Task: estimate the diffusion Monte Carlo on cohesion (with LDA's fixed nodes) result for stibnite antimony(III) sulfide.
Answer: DMC atomization energy per atom 3.11 eV/atom
As measured, it has a cohesive energy of 3.12 eV per atom (heats of formation).

Task: estimate the diffusion Monte Carlo on cohesion (with LDA's fixed nodes) result for SrCaMgP<sub>2</sub> (P3m1).
Answer: DMC atomization energy per atom 3.52 eV/atom

Q: What does diffusion Monte Carlo on cohesion (with LDA's fixed nodes) give for Mg<sub>3</sub>Se<sub>2</sub>S (P-3m1)?
A: The DMC atomization energy per atom is 3.71 eV/atom.

Task: estimate the diffusion Monte Carlo on cohesion (with LDA's fixed nodes) result for triberyllium dinitride (P6<sub>3</sub>/mmc).
Answer: DMC atomization energy per atom 5.16 eV/atom

Task: estimate the diffusion Monte Carlo on cohesion (with LDA's fixed nodes) result for Sc<sub>2</sub>OSe<sub>2</sub> (C2/m).
Answer: DMC atomization energy per atom 5.66 eV/atom

Q: What does diffusion Monte Carlo on cohesion (with LDA's fixed nodes) give for silicon(IV) fluoride (I-43m)?
A: The DMC atomization energy per atom is 5.06 eV/atom.

Q: What does diffusion Monte Carlo on cohesion (with LDA's fixed nodes) give for calcia?
A: The DMC atomization energy per atom is 5.53 eV/atom.
In experiments on it, the cohesive energy is 5.47 eV per atom (with the zero-point motion left in, extrapolated to 0 K, from enthalpies of formation and atomisation).

Task: estimate the diffusion Monte Carlo on cohesion (with LDA's fixed nodes) result for KSc<sub>2</sub>F<sub>7</sub> (Cmmm).
Answer: DMC atomization energy per atom 5.554 eV/atom

Task: estimate the diffusion Monte Carlo on cohesion (with LDA's fixed nodes) result for strontium phosphinate (C2/c).
Answer: DMC atomization energy per atom 4.32 eV/atom

Q: What does diffusion Monte Carlo on cohesion (with LDA's fixed nodes) give for Sb<sub>3</sub>AsS<sub>6</sub> (Pmc2<sub>1</sub>)?
A: The DMC atomization energy per atom is 2.925 eV/atom.

Q: What does diffusion Monte Carlo on cohesion (with LDA's fixed nodes) give for CsAsTeO<sub>6</sub> (P312)?
A: The DMC atomization energy per atom is 3.83 eV/atom.

Task: estimate the diffusion Monte Carlo on cohesion (with LDA's fixed nodes) result for Cs3Ca2Cl7 (I4/mmm).
Answer: DMC atomization energy per atom 3.91 eV/atom

Task: estimate the diffusion Monte Carlo on cohesion (with LDA's fixed nodes) result for SrCa<sub>3</sub>Mg<sub>4</sub>Si<sub>8</sub>O<sub>24</sub> (P2).
Answer: DMC atomization energy per atom 6.107 eV/atom

Task: estimate the diffusion Monte Carlo on cohesion (with LDA's fixed nodes) result for MgZn3O4 (Cm).
Answer: DMC atomization energy per atom 4.21 eV/atom

Q: What does diffusion Monte Carlo on cohesion (with LDA's fixed nodes) give for Na3BS3 (C2/c)?
A: The DMC atomization energy per atom is 3.72 eV/atom.

Q: What does diffusion Monte Carlo on cohesion (with LDA's fixed nodes) give for senarmontite (diantimony trioxide)?
A: The DMC atomization energy per atom is 4.08 eV/atom.
Experiment gives Sb2O3 (phase not stated) a cohesive energy of 4.14 eV per atom (heats of formation).